Calculated properties

AlGa3 (space group Pm-3m) was studied in DFT (LDA), where its volume per atom equals 16.6 Å³/atom.
Within r²SCAN-L, Ru3WTi4 (space group I4/mmm) is found to have a volume per atom of 14.9 Å³/atom.
ZnBe3O4 (space group I-42m) was studied in PET-MAD-S 1.6 (machine-learned potential), where its volume per atom equals 7.9 Å³/atom.
Within MACE-MPA-0+D3(BJ) (machine-learned potential), AlCdSbSe (space group R3m) is found to have a volume per atom of 28.5 Å³/atom.
CaMg2NSb (space group P4/mmm) was studied in PET-OMat-S+D3(BJ) (machine-learned potential), where its volume per atom equals 18.1 Å³/atom.
When BiSI (Pnma) is measured, the volume is 29.62 Å³/atom (diffraction). BiSI (space group P3m1) was studied in r²SCAN+D3(BJ), where its volume per atom equals 32.8 Å³/atom.
Bi3Rh4Nb4Sb (space group P-43m) was studied in optB88-vdW (remark: doubtful), where its volume per atom equals 21.0 Å³/atom.
TiCrN2 (space group P4/mmm) was studied in DFT (LDA), where its volume per atom equals 8.7 Å³/atom.
SbGaSO6 (space group P312) was studied in r²SCAN+D3(BJ), where its volume per atom equals 10.8 Å³/atom.
Within hybrid DFT (HSE06), Zn3MgS4 (space group P-43m) is found to have a volume per atom of 20.6 Å³/atom.
Within OFR2, AlLa2SrO (space group P4/mmm) is found to have a volume per atom of 25.4 Å³/atom.
Within HISS, CrTa3 (space group Immm) is found to have a volume per atom of 16.5 Å³/atom.
Ti2Sn3S10 (space group P-3m1) was studied in HSE06+D3(BJ), where its volume per atom equals 20.3 Å³/atom.
Within PET-OMat-S (machine-learned potential), Ni2ZrP2 (space group I4/mmm) is found to have a volume per atom of 13.1 Å³/atom.
ZnHgBe2Te4 (space group Pmm2) was studied in B1WC, where its volume per atom equals 26.1 Å³/atom.
Ni2PtSc3 (space group P4/mmm) was studied in MACE-MPA-0 (machine-learned potential), where its volume per atom equals 16.6 Å³/atom.